Calculated properties

| formula | space group | case | functional | remark | result | observed |
|---|---|---|---|---|---|---|
| LiZrIrSn | P42/mmc | - | r²SCAN | - | calculated band gap 0.00 eV | - |
| Mo4S3SeTe4 | P3m1 | - | sX-LDA | - | calculated band gap 0.00 eV | - |
| cesium chloride CsCl3 | R-3m, No. 166 | - | r²SCAN | - | mean electron effective mass 2.57 electron masses | - |
| TaSn2Pt2Se10 | C2/m | - | rev-vdW-DF2 | - | calculated band gap 0.00 eV | - |
| BaSr2PdO5 | Immm | - | PBEsol | - | density of states within about 0.2 eV of the Fermi level 0.377 states/eV per atom | - |
| C2H6Te6 | P21/c, No. 14 | - | r2SCAN+D3(BJ) | - | volume 21.5 Å³ per atom | - |
| Ti4FeAl5 | P4/mmm | - | PBEsol | - | reflectance at 589 nm 53.13 %; refractive index at 589 nm 3.283; extinction coefficient at 589 nm 3.110; refractive index at 193 nm 1.779; extinction coefficient at 193 nm 2.674 | - |
| KPbF3 | Pm-3m | - | PBEsol | - | elastic constant C44 6.16 GPa; Poisson's ratio (Hill average) 0.351; longitudinal speed of sound in a polycrystal 3.711 km/s; transverse speed of sound in a polycrystal 1.780 km/s; elastic Debye temperature 214.0 K | - |
| TaCrIr6 | P4/mmm | - | PBEsol+SOC | - | density of states within about 0.2 eV of the Fermi level 0.672 states/eV per atom; largest spin moment on one atom 1.580 μB; largest orbital moment on one atom, in size 0.026 μB | - |
| alpha-CF4 | C2/c | at 1 GPa | r2SCAN+D4 | - | volume 11.4 Å³ per atom | CF4 (C2/c) at ambient pressure: volume 13.32 Å³/atom (diffraction) |
| Zn2Hg4CdBeTe8 | Cm, No. 8 | at 1 GPa | PET-OMat-S (machine-learned potential) | - | volume 32.2 Å³ per atom | - |
| intermetallic TaZrAl4 | F-43m, No. 216 | - | LDA | - | density of states within about 0.2 eV of the Fermi level 0.419 states/eV per atom | - |
| CoMnCaBaO5 | I4/mmm, No. 139 | +1% uniaxial strain along [001] | r²SCAN | - | volume 12.4 Å³ per atom | - |
| H5NCl2 | Imm2, No. 44 | +3.6% shear strain between [010] and [001] | HSE06+D3 | - | calculated band gap 6.80 eV | - |
| Mg4Ca3BaP4H4 | I4mm, No. 107 | - | PET-OMAD-S (machine-learned potential) | - | bulk modulus 43 GPa | - |
| CaN6 | Fddd | -2.4% biaxial strain in the (100) plane | HSE06 | - | volume 13.1 Å³ per atom | - |
| intermetallic Mg2ScNi9 | R-3m, No. 166 | -1% biaxial strain in the (0001) plane | PET-OMat-S (machine-learned potential) | - | energy relative to the unstrained cell 2.356 meV/atom; mean in-plane stress, positive in tension -2.991 GPa | - |
| TaSn2Sc3Ca3O14 | P321, No. 150 | at 3 GPa | HSE06 | - | volume 13.7 Å³ per atom | - |
| Ir8Cu | I4/mmm | - | PBEsol+DMFT | - | largest lasting moment of a d shell in the paramagnet 0.015 μB; largest instantaneous moment of a d shell 0.408 μB; mass enhancement of the quasiparticles 1.001 | - |
| bismuth tungsten oxide Bi6WO12 | R-3, No. 148 | - | PBEsol | - | volume 15.0 Å³ per atom | - |
| intermetallic CoSn | C2/m, No. 12 | - | OFR2 | - | density of states within about 0.2 eV of the Fermi level 0.748 states/eV per atom | - |
| Mn4FeRu3Ni4In4 | P-43m | - | r²SCAN | - | volume 14.4 Å³ per atom | - |
| Pb4SbAsBr2 | I-4m2, No. 119 | +3% biaxial strain in the (001) plane | PBEsol | - | energy relative to the unstrained cell 16.37 meV/atom; mean in-plane stress, positive in tension 2.702 GPa | - |
| Mg2Ge3ZnO6 | Pm, No. 6 | - | TPSSh | - | calculated band gap 1.88 eV | - |
| molybdenum titanium platinum selenide Mo2TiPtSe8 | P2/m, No. 10 | at 2 GPa | rev-vdW-DF2 | - | volume 20.2 Å³ per atom | - |
| intermetallic FeCoPd4Mn10 | C2/m, No. 12 | - | r²SCAN | doubtful: it relaxed to a cell whose proportions differ from the given one's by over 8% | density of states within about 0.4 eV of the Fermi level 0.607 states/eV per atom; spin polarisation near the Fermi level -9.16 %; largest spin moment on one atom 3.874 μB | - |
| Zn3Hg2S2Te3 | R3m, No. 160 | -3% uniaxial strain along [1-100] | PBEsol | - | energy relative to the unstrained cell 3.692 meV/atom; uniaxial stress, positive in tension -1.491 GPa | - |
| barium strontium calcium sulfide BaSr2CaS4 | Cmmm, No. 65 | -1% biaxial strain in the (001) plane | r²SCAN | - | volume 27.4 Å³ per atom | - |
| quaternary Heusler MnFeCoGa | F-43m | - | PBEsol+SOC | - | density of states within about 0.2 eV of the Fermi level 1.090 states/eV per atom; largest spin moment on one atom 2.700 μB; largest orbital moment on one atom, in size 0.044 μB | - |
| intermetallic RhAlCu2 | Pmm2, No. 25 | -2% biaxial strain in the (001) plane | optPBE-vdW | - | volume 13.2 Å³ per atom | - |
| lutetium bismuth oxide Lu3BiO6 | R-3, No. 148 | - | PBEsol | - | mean electron effective mass 2.22 electron masses | - |
| magnesium copper aluminum sulfide Mg2CuAlS4 | I-42m, No. 121 | on the lattice of Mg2CuAlSe4 | SCAN | doubtful | hole mass (harmonic mean over directions) 4.987 m_e | - |